Calculated properties

Task: estimate the PBEsol+SOC result for Fe5Al3 in Cmmm (-1.5% uniaxial strain along [001]).
Answer: net magnetization 0.42 Bohr magnetons per atom

Task: estimate the HSE result for CrAlF₆ in P4/mmm (spins parallel).
Answer: net magnetization 0.38 Bohr magnetons per atom

Q: What does GGA-PBEsol give for MnCoFe2 in P4/mmm (+1.5% uniaxial strain along [001])?
A: The net magnetization is 1.83 Bohr magnetons per atom.

Q: What does r²SCAN give for RuFeNi₄ in Pmmm?
A: The net magnetization is 0.88 Bohr magnetons per atom.

Task: estimate the mBEEF result for cubic Laves phase YCo2 in Fd-3m (-0.8% biaxial strain in the (111) plane).
Answer: net magnetization 0.60 Bohr magnetons per atom
Experiment gives unstrained YCo2 (amorphous) a saturation moment per atom of 1.07 μB (per Co atom, extrapolated to 0 K).

Task: estimate the OFR2 result for Ca₂MnO₃ in Immm.
Answer: net magnetization 0.00 Bohr magnetons per atom

Q: What does TM give for Mg₃MnN₂O in P4/mmm?
A: The net magnetization is 0.42 Bohr magnetons per atom.

Task: estimate the GGA-PBEsol result for CoPt₃ in C2/m (spins up-up-down-down).
Answer: net magnetization 0.00 Bohr magnetons per atom
Experimentally, Co0.25Pt0.75 (Pm-3m) has a saturation moment per atom of 0.7 μB.